Formula; Space group; Case; measured; Functional; Remark; Result
vysotskite (palladium sulfide); P4₂/m; -; band gap 1.6 eV (approximate, n-type); HSE06; -; theoretical bandgap 0.89 eV
hcp dysprosium; -; -; C33 78.71 GPa (α, hcp, single crystal, 298 K, adiabatic), C44 24.3 GPa (single crystal), C66 26.4 GPa (hexagonal, single crystal, 4.2 K); PBE; -; "elastic stiffness constant C33 83.1 GPa; elastic stiffness constant C44 25.3 GPa; elastic stiffness constant C66 25.3 GPa"
karrooite (MgTi2O5); Cmcm; on the r2SCAN structure; band gap 3.4 eV (pseudobrookite); PBEsol with ACBN0's U's; -; theoretical bandgap 4.02 eV
δ-molybdenum mononitride; P6₃mc; -; -; vdW-DF-cx; -; net spin moment 0.00 Bohr magnetons per atom
Bi₃CsSe₅; Pnma; on the r2SCAN+rVV10 structure; -; PBE0; -; theoretical bandgap 2.04 eV
Mn₃O₈Ta₂; I4₁/a; -; -; vdW-DF2; in its own antiferromagnetic order; net spin moment 0.00 Bohr magnetons per atom
KF; Fm-3m; -; a = 5.34 Å (rock-salt, powder X-ray diffraction); MS2; -; unit-cell parameter a 5.331 Å
PrAs; Fm-3m; -; a = 6 Å (NaCl type (B1)); r2SCAN+D3; -; unit-cell parameter a 6.062 Å
C14 GdRu₂; -; -; saturation moment per atom 2.1 μB (MgZn2 type, 0 K); optB86b-vdW; -; net spin moment 2.28 Bohr magnetons per atom
cubic cesium silver indium chloride; -; -; -; LDA; -; formation enthalpy -1.59 eV/atom
A15 IrTi₃; -; -; volume 15.64 Å³/atom (diffraction); r2SCAN0; -; atomic volume 15.5 A^3/atom
orthorhombic germanium disulfide; Fdd2; -; GeS2 (P21/c): formation enthalpy -0.431 eV per atom (at 298 K, by fluorine bomb calorimetry); HSE06; it relaxed far from the starting structure; formation enthalpy -0.40 eV/atom
LaOs₂; P6₃/mmc; -; -; r2SCANh; -; formation enthalpy -0.05 eV/atom
scheelite-type barium molybdate; -; -; -; revPBE+D3; -; "elastic stiffness constant C33 78.8 GPa; elastic stiffness constant C44 27.2 GPa; elastic stiffness constant C66 30.7 GPa"
Mn₄Nb₂O₉; P3̄c1; -; ordered moment 5 μB (ordered corundum, for Mn); PBE+U; -; site-resolved spin magnetic moment of Mn 4.22 μB
Tm₂S₃ (thulium(III) sulfide); Ia3̄; on the r2SCAN structure; -; G0W0 from HSE06; 4f levels left out; theoretical E_g (direct) 4.05 eV
rhombohedral cesium germanium iodide; -; -; -; HSEsol; -; formation enthalpy -0.90 eV/atom
monoclinic germanium phosphide; -; -; volume 20.75 Å³/atom (90 K, diffraction); PBE; -; atomic volume 24.5 A^3/atom
KY(TeO3)2; Pnma; -; -; optB86b-vdW; -; theoretical bandgap 2.89 eV
Ag₂GeS₃; Cmc2₁; on the r2SCAN structure; smallest direct gap 2.13 eV (powder, UV-vis diffuse reflectance); r2SCAN0; -; theoretical E_g (direct) 2.70 eV
zinc blende beryllium sulfide; F4̄3m; -; formation enthalpy -55.8 kcal/mol (298 K); LAK; -; formation enthalpy -1.19 eV/atom
Cr3Si-type AlMo₃; -; -; a = 4.95 Å (A15); vdW-DF2; -; unit-cell parameter a 5.058 Å
CsInTe₂; C2/c; -; -; r2SCAN, corrected for spin-orbit coupling; -; formation enthalpy -0.94 eV/atom
monoclinic hafnium oxide; -; -; a = 5.117, b = 5.175, c = 5.291 Å (on the paper's own axes); r2SCAN; -; "unit-cell parameter a 5.099 Å; cell length b 5.163 Å; cell parameter along the c axis 5.276 Å; β angle 99.53 degrees"
Mn2O3; Pbca; -; formation enthalpy -958 kJ/mol (orthorhombic); vdW-DF3-opt2; -; formation enthalpy -1.81 eV/atom
rock-salt CsF; Fm-3m; -; static permittivity 8.22 (NaCl structure, 350 K); r2SCANh; -; static ε_r 8.2
C15 Fe₂Zr; -; -; a = 7.087 Å (diffraction); MS2; -; unit-cell parameter a 6.978 Å
AgK₂S₄V; Fddd; -; volume 26.18 Å³/atom (diffraction); rev-vdW-DF2; -; atomic volume 25.4 A^3/atom
Bi₂Ca; Cmcm; -; a = 4.696, b = 17.081, c = 4.611 Å (orthorhombic ZrSi2 type, 300 K, powder XRD, on the paper's own axes); RPBE; -; "unit-cell parameter a 4.854 Å; cell length b 17.434 Å; cell parameter along the c axis 4.640 Å"
K₂PdSe₁₀; Pbam; on the r2SCAN+rVV10 structure; -; CAM-B3LYP; -; theoretical E_g (direct) 4.27 eV
pyrochlore lanthanum hafnate; -; -; -; HSE06; -; formation enthalpy -3.69 eV/atom
BeSO₄ (beryllium sulfate); I4̄; -; a = 4.493, c = 6.894 Å (tetragonal); HSE06+D3; -; "unit-cell parameter a 4.443 Å; cell parameter along the c axis 6.900 Å"